DFT results

When CsCl-type ScRu ([001] axis strained by -3.6%, remaining dimensions unchanged) is calculated with DFT-PBE (remark: without LO-TO splitting), the highest-frequency Γ mode without LO–TO splitting is 224 cm^-1. We ran PET-MAD-S 1.6 (machine-learned potential) on SnSi3 (P3m1, No. 156) ([1-100] axis strained uniaxially by +2.4%) (remark: without LO-TO splitting) and found that its highest-frequency Γ mode without LO–TO splitting is 465 cm^-1. We ran PET-MAD-S 1.6 (machine-learned potential) on YSc (P-6m2, No. 187) (+2.4% (0001) biaxial strain, out-of-plane dimension fixed) (remark: without LO-TO splitting) and found that its highest-frequency Γ mode without LO–TO splitting is 163 cm^-1. We ran DFT-PBE on Ni3MgO4 (Pm-3n, No. 223) (remark: without LO-TO splitting) and found that its highest-frequency Γ mode without LO–TO splitting is 620 cm^-1. When Cd4SSe2Te (Pm, No. 6) is calculated with PET-MAD-S 1.6 (machine-learned potential) (remark: without LO-TO splitting), the highest-frequency Γ mode without LO–TO splitting is 250 cm^-1. When W3S5Se (Cm, No. 8) ((001)-plane biaxial strain: +2%) is calculated with PBE+D3(BJ) (remark: without LO-TO splitting), the highest-frequency Γ mode without LO–TO splitting is 415 cm^-1. When InSc2BN4 (I-4m2, No. 119) is calculated with MACE-MPA-0 (machine-learned potential) (remark: without LO-TO splitting), the highest-frequency Γ mode without LO–TO splitting is 846 cm^-1. We ran rev-vdW-DF2 on GaBAsP (R3m) (+0.75% uniaxial strain along [1-100]) (remark: without LO-TO splitting) and found that its highest-frequency Γ mode without LO–TO splitting is 698 cm^-1. We ran DFT-PBE on NaLuO2 (I41/amd) (+1.5% biaxial strain in the (001) plane) (remark: without LO-TO splitting) and found that its highest-frequency Γ mode without LO–TO splitting is 441 cm^-1. When 1T-TiTe2 (P-3m1) (+3% biaxial strain in the (0001) plane, other dimensions held) is calculated with PBE+D3(BJ) (remark: without LO-TO splitting), the highest-frequency Γ mode without LO–TO splitting is 263 cm^-1. When Al2AsSb (P-4m2, No. 115) is calculated with revPBE (remark: without LO-TO splitting), the highest-frequency Γ mode without LO–TO splitting is 344 cm^-1. When cristobalite-type boron arsenate is calculated with DFT-PBEsol (remark: without LO-TO splitting), the highest-frequency Γ mode without LO–TO splitting is 941 cm^-1. When SiNb2N3 (P-3m1, No. 164) is calculated with PET-OMat-S (machine-learned potential) (remark: without LO-TO splitting), the highest-frequency Γ mode without LO–TO splitting is 703 cm^-1. We ran MACE-MPA-0 (machine-learned potential) on rock-salt aluminum arsenide (remark: without LO-TO splitting) and found that its highest-frequency Γ mode without LO–TO splitting is 174 cm^-1. Measurements on AlAs (zinc blende, F-43m) find a highest zone-centre phonon of 363 cm⁻¹ (Raman). When rock-salt hafnium nitride is calculated with DFT (r2SCAN) (remark: without LO-TO splitting), the highest-frequency Γ mode without LO–TO splitting is 500 cm^-1. When Ge5Si3 (P3m1, No. 156) ([11-20] axis strained by -2.4%, remaining dimensions unchanged) is calculated with DFT-PBEsol (remark: without LO-TO splitting), the highest-frequency Γ mode without LO–TO splitting is 483 cm^-1.